How well do first-principles methods describe Ho7Co4InGe12 (P4/m)?

Lattice constant c
- lab: 4.154 Å (293 K, diffraction)
- calculated, PBE: 4.192 Å

Lattice constant a
- lab: 10.357 Å (293 K, diffraction)
- calculated, PBE: 10.35 Å

Volume
- lab: 18.57 Å³/atom (293 K, diffraction)
- calculated, r2SCAN: 18.3 Å³/atom
- calculated, PBE: 18.72 Å³/atom